Simulation summary

NaLiTaNbO6 in #146 was studied in AM05, where its calculated bandgap energy equals 3.1 eV.

ScAlO3 in #161 was studied in SevenNet-0 (machine-learned potential), where its formation energy from the elements equals -3.3 eV per atom.

Bismuth incorporated on the silicon sublattice (site 2 of 2) in GeSi5N8 in #82 (substitution level 1/20) was studied in PBE0@PBE, where its calculated largest spacing between adjacent energy levels near the Fermi level equals 2.079 eV, its calculated E_LUMO − E_HOMO equals 1.826 eV, its total spin magnetic moment of the cell equals 1 μB and its highest spin magnetic moment among all atomic sites equals 0.124 μB.

Within SCAN, TiPO4 in #63 (remark: doubtful) is found to have a near-Fermi-level density of states (DOS, window half-width ≈ 0.4 eV) of 0.206 states/eV per atom.

Within GGA-PBE, zinc incorporated on the indium sublattice (next to 1 As and 3 P) in In3P2As in #156 (substitution level 1/12) is found to have a substitution energy of 0.6 eV.

A (110)-oriented surface of RbNaHI in #99 (9.2 Å thick layer) was studied in PBE+D3(BJ), where its ionization potential (IP) equals 4.6 eV.

Within GGA-PBE, a (001) film of LaSe (around 9 angstroms thick, outermost lanthanum swapped out for gadolinium) is found to have an average nearest-neighbour interatomic distance of 2.922 Å, a thickness excluding van der Waals radii of 6.315 Å and a distance from a substituted site to the nearest host atom in the film of 2.776 Å.

CrI2 in #36 was studied in PBE+U, where its net magnetic moment μ equals 1.3 μB per atom.

Experimentally, CuGa2 (P4/mmm) has a = 2.83, c = 5.84 Å (tetragonal, cell with 3 atoms). theta-CuGa2 was studied in GGA-PBEsol, where its lattice parameter a equals 2.801 Å, its c-axis lattice parameter equals 5.755 Å, its crystal density equals 7.465 g/cm3, its average nearest-neighbour interatomic distance equals 2.512 Å and its minimum interatomic distance equals 2.484 Å.

Within GGA-PBEsol, the (100) surface of TiNbO4 in Cmmm (6.6 Å film) is found to have a near-Fermi-level density of states (DOS, window half-width ≈ 0.2 eV) of 0.451 states/eV per atom.

A (0001)-oriented surface of InCu3O2 in #166 (6.5 Å thick layer) was studied in WC, where its γ_surf equals 0.2 J/m².

A (111)-oriented surface of L12 VPt3 (6.8 Å thick layer) was studied in r²SCAN (remark: doubtful: it includes the strain energy of another functional's geometry), where its γ_surf equals 2.0 J/m².

Thallium incorporated on the cadmium sublattice in CdSnS3 in #148 (substitution level 1/6) was studied in PBEsol+D3(BJ) (remark: doubtful: it includes the strain energy of another functional's geometry), where its substitution energy equals 1.2 eV.

A neutral sulfur-site vacancy in hawleyite (CdS) (S-rich limit, 32-atom supercell) was studied in PBE+D3(BJ) (remark: doubtful: it includes the strain energy of another functional's geometry), where its defect formation energy equals 2.6 eV.

Within GGA-PBEsol, a (110) film of MnCo2Si (about 8 Å thick, with Rh for the outermost Co) is found to have a net magnetic moment μ of 1.0 μB per atom.

SnSiO4 in #4 was studied in GGA-PBEsol, where its calculated largest spacing between adjacent energy levels near the Fermi level equals 2.425 eV and its calculated E_LUMO − E_HOMO equals 2.425 eV.

Within AM05, PtNiSi2 in #6 is found to have a near-Fermi-level density of states (DOS, window half-width ≈ 0.4 eV) of 0.295 states/eV per atom.

SnGeO4 in #14 was studied in PBEsol0, where its calculated bandgap energy equals 2.8 eV.

A neutral Sb vacancy (3-fold site) in GeSb4Te4 in P-3m1 (36-atom cell, from the pure elements) was studied in PET-OMat-S (machine-learned potential), where its defect formation energy equals 1.2 eV.

Within DFT-LDA, a neutral Sc-on-In antisite in ScInN2 in R-3m (32-atom cell, from the pure elements) (remark: doubtful: it includes the strain energy of another functional's geometry) is found to have a defect formation energy of -4.4 eV.

Within GGA-PBE, ZrPtS2Se2 in Pm is found to have a calculated bandgap energy of 0.4 eV.

Within SevenNet-0 (machine-learned potential), TlBiTe2 in #166 is found to have an average volume per atom of 36 Å3/atom.

SrCaSn2O6 in I-42m was studied in vdW-DF-cx, where its calculated bandgap energy equals 1.7 eV.

When In2S3 (I41/amd) is measured, the bulk modulus is 57 GPa (powder, 300 K, synchrotron X-ray diffraction in a diamond anvil cell). In2S3 in #167 was studied in r²SCAN, where its bulk modulus equals 83 GPa.

Within r²SCAN, indium incorporated on the titanium sublattice (3-fold site) in NaBiTi2O6 in #146 (substitution level 1/8) is found to have a total spin magnetic moment of the cell of 1 μB and a highest spin magnetic moment among all atomic sites of 0.172 μB.

Within HSE06@PBE, a sheet of InB2N3 in #167 (3 monolayers) is found to have a calculated smallest valence-to-conduction band gap at the same k-point of 3.224 eV.

Within GGA-PBE, a neutral zirconium interstitial in HfZrO4 in #115 (24 atoms per supercell) is found to have a largest host-atom relaxation distance of 0.202 Å.

A (010)-oriented surface of MgV2O6 in #12 (3.5 Å thick layer) was studied in HSEsol, where its electron affinity (EA) equals 4.5 eV.

In experiments on NbN (phase not stated), the work function is 3.92 eV. Within GGA-PBE, a (110)-oriented surface of zinc-blende NbN (16.8 Å thick layer) is found to have a work function Φ of 4.1 eV.

When bulk In2Ge2O7 (C2/m) is measured, the band gap is 4.43 eV. A (110)-oriented surface of monoclinic In2Ge2O7 (16.0 Å thick layer) was studied in HSE, where its calculated bandgap energy equals 3.1 eV.

Within GGA-PBEsol, Ir4Pd4Ge3Si5 in #6 is found to have a crystal density of 10.89 g/cm3, an average nearest-neighbour interatomic distance of 2.424 Å, a lattice parameter a of 6.104 Å, a b lattice parameter of 3.529 Å, a c-axis lattice parameter of 10.99 Å and a lattice parameter β (conventional cell) of 90.30 °.

Within r²SCAN, gallium incorporated on the zinc sublattice (site 2 of 2) in Cd2HgZn2S5 in #160 (substitution level 1/8) (remark: doubtful) is found to have a substitution energy of 1.3 eV.